Calculated properties

At the derived from AMSET without the carriers' screening of phonons (r²SCAN's bands fitted to HSE06's, with spin-orbit coupling), and from the phonons' Boltzmann equation (r²SCAN) level, Y3GaS6 (space group R3) shows a peak n-type ZT at 600 K with the lattice thermal conductivity scaled from 300 K of 0.365.

At the HSE06 level, K3BiO4 (space group P-1) shows a calculated bandgap energy of 2.92 eV.

When GaN (F-43m) is measured, the band gap is 3.23 eV (zincblende, direct, modulated photoreflectance) and the band gap is 3.3 eV (cubic). At the HSE06 level, zinc-blende GaN shows a calculated direct band gap of 3.00 eV and a calculated electronic band gap E<sub>g</sub> with SOC included of 3.00 eV.

In experiments on GdO3H3 (P63/m), the saturation moment per atom is 0.9986 μB (powder, in a saturating field, 2 K, SQUID magnetisation). According to r2SCAN, GdO<sub>3</sub>H<sub>3</sub> (space group P6<sub>3</sub>/m, hexagonal) has a largest local moment of 6.91 Bohr magnetons, a magnetisation μ<sub>0M</sub> of 0.00 T and an energy of the lowest non-ferromagnetic order relative to the ferromagnetic state of -1 meV per magnetic atom.

At the the bands' velocities (r²SCAN, with PBEsol's spin-orbit correction) level, Ba2PtCu (space group R3m) shows an ω<sub>p</sub> (r2SCAN + SOC correction, if any) of 3.17 eV.

At the r2SCAN level, AlMn<sub>2</sub> (space group I4/mmm, tetragonal) shows an E<sub>f</sub> of -0.19 eV/atom.

According to r²SCAN+rVV10, Ba2Cd2Bi3 (space group C2/m) has a B<sub>0</sub> of 35 GPa.

At the r²SCAN+rVV10, with independent particles level, Pr<sub>3</sub>Sb<sub>2</sub>Te (space group Immm, orthorhombic) shows an imaginary part of the film's refractive index at 248 nm of 2.14 and a film n at 248 nm of 2.33.

According to r2SCAN, a FeMo<sub>5</sub>V<sub>6</sub>(101) slab (space group Immm, orthorhombic) has a specific surface energy of 3.12 J/m².

According to r²SCAN+rVV10, InSc<sub>2</sub>S (space group R-3m, rhombohedral) has an intermediate principal plasma energy normalized to the largest of 1, a solar absorptance of a flat surface of 46 %, a visible light transmittance of a film 10 nm thick of 28 %, a localized surface plasmon resonance quality factor −ε<sub>1</sub>/ε<sub>2</sub> at 633 nm of 0.08, a 633 nm reflectivity of 58 % and a reflectance contrast between polarisations at 633 nm of 5 points.

At the r2SCAN level, ReV<sub>3</sub> (space group Fm-3m, cubic) shows an rms Fermi velocity of 5.14 10⁵ m/s, an a-axis plasma frequency of 7.11 eV, a plasma frequency along the b axis of 7.11 eV and an unscreened plasma frequency along c of 7.11 eV.

At the perturbation theory (r²SCAN) level, ZnCdSeS (space group R3m, rhombohedral) shows an electronic relative permittivity ε<sub>el</sub> provided to AMSET of 6.0.

According to Boltzmann equation in PBEsol, Sc3CrO6 (space group R-3) (temperature: 300, grain: 20) has a PBEsol-BTE average phonon linewidth normalized by frequency at room temperature of 0.99 % and a coherence fraction κ<sub>C</sub>/κ<sub>L</sub> at room temperature (PBEsol, BTE) of 4.08 %.

According to r2SCAN, GaPtLa<sub>2</sub> (space group Amm2, orthorhombic) has a net magnetic moment μ of 0.00 μB/atom.

At the r2SCAN level, Hf<sub>4</sub>AlN<sub>3</sub> (space group P6<sub>3</sub>/mmc, hexagonal) shows an atomic volume of 13.6 A^3/atom.

At the r2SCAN level, Sn<sub>2</sub>Mg<sub>2</sub>AsP<sub>3</sub> (space group C2, monoclinic) shows a net magnetic moment μ of 0.00 μB/atom.

According to r2SCAN, OsPS (space group P2<sub>1</sub>/c, monoclinic) has an e-ph coupling parameter for 0.05 doped holes per atom using the r²SCAN functional of 0.428, a logarithmic average phonon frequency ω<sub>log</sub> at 0.05 holes per atom in r2SCAN of 26.2 meV, a r2SCAN-based critical temperature for superconductivity in anisotropic theory under p-type doping of 0.05 holes per atom of 1.9 K and a r2SCAN-calculated critical temperature for superconductivity at a hole doping level of 0.05 per atom of 1.6 K.

According to r2SCAN, Ni<sub>7</sub>Mn (space group Fm-3m, cubic) has a density of 8.92 g/cm^3, an energy above the convex hull of competing phases of 17 meV per atom, a cohesion energy of 4.54 eV/atom and a density of states at the Fermi level of 0.91 per eV per atom.

According to HSE06, PbBaGeO<sub>5</sub> (space group C2/c, monoclinic) has a calculated direct band gap of 2.85 eV.

According to r²SCAN, from the Fermi surface, NiNbB<sub>2</sub> (space group Pnma, orthorhombic) has a mean plasma frequency of 2.92 eV.

At the r2SCAN level, W<sub>2</sub>NbC<sub>2</sub> (space group R-3m, rhombohedral) shows a ρ × λ of 9.5 10⁻¹⁶ Ω m², a ρ<sub>0λ</sub> along the optimal transport axis of 8.4 10⁻¹⁶ Ω m², a product of bulk resistivity and mean free path along the least favourable axis of 12.7 10⁻¹⁶ Ω m² and a charge-current spin polarization P<sub>j</sub> (majority spin positive) of 0.00 %.

According to r2SCAN, Al<sub>2</sub>Si<sub>2</sub>O<sub>7</sub> (space group P2<sub>1</sub>/c, monoclinic) has a net magnetic moment μ of 0.00 μB/atom.

According to r2SCAN, Ti<sub>2</sub>HfN (space group C2/m, monoclinic) has a shear modulus of 91 GPa and an elastic modulus (E) of 227 GPa.

According to r²SCAN+rVV10, In<sub>3</sub>Ba<sub>7</sub>O<sub>2</sub> (space group I4/mmm, tetragonal) has an atomic volume of 35.4 A^3/atom.